Calculated properties

formula; symmetry; theory; incompressibility [GPa]; experimental value
NbO-type molybdenum mononitride; -; DFT (r2SCAN); 334; MoN (hexagonal delta, P63mc): bulk modulus 335 GPa (powder, synchrotron XRD in diamond-anvil cell)
α-samarium sesquisulfide; -; DFT (r2SCAN); 83; -
orthorhombic In₄Sb₂Te₃; Imm2; r2SCAN+rVV10; 29; -
orthorhombic BiSn₂In; Pmmn; r2SCAN+rVV10; 54; -
orthorhombic IrMnB₂; Amm2; DFT (r2SCAN); 256; -
Hf5Ir2Cu3AlSn4; P1; DFT (r2SCAN); 133; -
tetragonal CrNbC; P4/nmm; DFT (r2SCAN); 177; -
triclinic Rh₂Ni₁₇O₂₀; P1̄; r2SCAN+U; 202; -
TaMo5HTe6I2; P31; DFT (r2SCAN); 37; -
RhHg4; Im-3m; r2SCAN+rVV10; 79; -
trigonal TiAg₂S₃; P3; r2SCAN+rVV10; 79; -
monoclinic IrCu₆O₈; P2/m; DFT (r2SCAN); 63; -